DFT results

Crystal, Space group, Case, Functional, Average volume per atom [Å³ per atom], experimental value
tetragonal Zr₃HfCN₃, I4mm, -, SG4, 11.9, -
rhombohedral Li₄ZnAs₂, R3̄m, -, PET-MAD-S 1.6 (machine-learned potential), 19.6, -
rhombohedral ordered ZnS₀.₈Te₀.₂, R3m, at 3 GPa, WC, 20.4, -
hexagonal ScZrNi₄Al₂, P6̄m2, -, BLYP, 15.3, -
monoclinic LaPbO₂Cl, P2₁/m, -, SevenNet-0+D3(BJ) (machine-learned potential), 22.1, -
orthorhombic Cu₆SnMoSe₄S₄, Imm2, -, r2SCAN50, 21.4, -
NaCl-type silver monochloride, -, -, DFT-LDA, 19.2, volume = 21.33 Å³/atom (diffraction)
AuCN, P6mm, -, r2SCAN+D3(BJ), 16.4, -